First-principles data

WC gives B2 AgGd a magnetic moment per atom of 3.60 μB per atom.
DFT (PBE) predicts that the (11-20) surface of TiAl (space group P-6m2) (5.7 Å film) has a N(E) within ~0.2 eV of E_F of 0.688 states/eV per atom.
r2SCAN meta-GGA gives a (101)-oriented surface of TaSi2 (space group I4/mmm) (9.1 Å thick) a work function φ of 4.86 eV. Measurements on TaSi2 (P6222) find a work function of 4.71 eV (298 K).
r2SCAN meta-GGA gives a (100)-oriented surface of Pd2CaAs2 (space group I4/mmm) (6.4 Å thick) a work function φ of 4.10 eV.
r2SCAN meta-GGA gives a freestanding sheet of GeBi2Te4 (space group R-3m) (1L) a computed direct gap E_g,dir of 1.357 eV. When bulk GeBi2Te4 (R-3m) is measured, the band gap is 0.23 eV.
DFT-LDA predicts that a (10-10)-oriented surface of PdMnTe2 (space group P-3m1) (14.3 Å thick) has a work function φ of 4.99 eV.
DFT (PBE) predicts that Ta6In5 (space group P63/mmc) has a N(E) within ~0.4 eV of E_F of 0.511 states/eV per atom.
DFT (PBEsol) predicts that the (10-10) surface of CoCu (space group P-3m1) (4.3 Å film) has a N(E) within ~0.2 eV of E_F of 0.891 states/eV per atom, a near-E_F spin polarization of -63.26 % and a maximum local spin moment of 1.721 Bohr magnetons.
DFT (PBEsol) predicts that the (11-20) surface of TiTaCN (space group R3m) (4.6 Å film) has a N(E) within ~0.2 eV of E_F of 0.470 states/eV per atom.
r2SCAN meta-GGA gives the (100) surface of AgIn (space group C2/m) (12.2 Å film) (remark: doubtful: it includes the strain energy of another functional's geometry) a surface energy of 0.61 J m-2.
PBE+D3(BJ) gives TaYBr4Cl4 (space group P2) an average electron effective mass of 2.00 m_0.
DFT (PBE) predicts that the (110) surface of β-MoGe2 (space group I4/mmm) (7.1 Å film) has a mean NN distance of 2.609 Å, a slab thickness d between the centres of the outermost atoms of 4.875 Å and a shortest interatomic distance of 2.566 Å.
DFT (PBE) gives a (11-20)-oriented surface of MoNbCN (space group P3m1) (4.4 Å thick) a work function φ of 4.00 eV.
DFT (PBEsol) predicts that Sn7Si (space group I-42m) (remark: doubtful: it includes the strain energy of another functional's geometry) has a formation energy from the elements of 0.06 eV/atom.
r2SCAN meta-GGA predicts that ZrHfSi2S2 (space group Imma) (remark: doubtful: it includes the strain energy of another functional's geometry) has an excess enthalpy over a mechanical mixture of P4/nmm ZrSiS and P4/nmm HfSiS of 0.668 meV atom⁻¹.
DFT (PBEsol) predicts that Al substituting for Cu in Cu (space group Fm-3m) (1 in 27) (remark: doubtful: the k-mesh, or the interpolation on it, may be too coarse) has a N(E) within ~0.4 eV of E_F of 0.327 states/eV per atom.
DFT (PBEsol) gives a (10-10)-oriented surface of AlSc2 (space group P6_3/mmc) (8.4 Å thick) a surface energy of 1.58 J m-2.
SevenNet-l3i5 (machine-learned potential) predicts that AlB2P2As (space group P3m1) (remark: doubtful: it relaxed to a cell whose proportions differ from the given one's by over 8%) has a B_0 of 135 GPa.
r2SCAN meta-GGA predicts that the neutral Ta vacancy (V_Ta) in a sheet of WTaSe4 (calculated in a cell of 36 atoms) (remark: doubtful) has a N(E) within ~0.4 eV of E_F of 0.428 states/eV per atom.
DFT (PBEsol) predicts that the neutral Ti vacancy (V_Ti) (site 3 of 3) in Ti3TaSi4 (space group Pmmm) (calculated in a cell of 32 atoms) has a N(E) within ~0.4 eV of E_F of 0.603 states/eV per atom.
DFT-LDA predicts that the (10-10) surface of wurtzite BeO (space group P63mc) (9.3 Å film) has a VBM depth below vacuum of 7.14 eV.
r2SCAN+rVV10 predicts that Ti3ZrS8 (space group Cmmm) (remark: doubtful: it includes the strain energy of another functional's geometry) has a formation energy from the elements of -1.51 eV/atom.
DFT (PBEsol) predicts that a (11-20)-oriented surface of TiLa2MgO6 (space group R-3) (8.4 Å thick) has a mean NN distance of 2.009 Å, a slab thickness d between the centres of the outermost atoms of 7.469 Å and a shortest interatomic distance of 1.822 Å.
MACE-MPA-0 (machine-learned potential) gives a freestanding sheet of BiSbBr6 a formation energy from the elements of -0.89 eV/atom.
DFT (PBE) predicts that a sheet of SnWS4 has a unit cell dimension a of 3.354 Å, a b of 6.385 Å, a mean NN distance of 2.455 Å, a vertical height h between the lowest and highest atoms of 3.138 Å and a W–neighbour distance averaged over the 6 closest atoms of 2.426 Å.
DFT-LDA predicts that a (10-10)-oriented surface of Cu2Ag (space group P-3m1) (4.7 Å thick) has a N(E) within ~0.2 eV of E_F of 0.393 states/eV per atom.
r2SCAN meta-GGA predicts that Ge at the As position (Ge_As) in Al3N2As (space group Cm) (substituted fraction x = 1/5) (remark: doubtful: it includes the strain energy of another functional's geometry) has an energy of substitution of 0.40 eV.
SevenNet-l3i5 (machine-learned potential) gives Al substituting for Ge in Sn3Ge2SiN8 (space group Imm2) (1 in 4) an energy of substitution of -2.54 eV.
r2SCAN meta-GGA gives a (100)-oriented surface of Al5Cu3Ru2 (space group C2/m) (18.2 Å thick) a N(E) within ~0.2 eV of E_F of 0.408 states/eV per atom.
DFT (PBEsol) gives the (11-20) surface of CuCrS2 (space group R3m) (6.9 Å film) a surface energy of 0.75 J m-2.
DFT (PBEsol) gives CdMg3O4 (space group P-43m) a hole effective mass (harmonic mean over directions) of 1.473 m_0, a Hill-averaged shear modulus G_H of 37.13 GPa, an E_Hill of 100.7 GPa, a highest Γ-point phonon frequency of the simulation cell of 521.3 cm⁻¹, an excess enthalpy over a mechanical mixture of F-43m CdO and F-43m MgO of 1.754 meV atom⁻¹ and a Poisson's ratio (Voigt–Reuss–Hill average) of 0.356.
EAM (force field) predicts that hcp Pb (space group P63/mmc) has a volume of 30.4 Å³ per atom. In the lab, Pb (P63/mmc) shows a volume of 29.31 Å³/atom (diffraction).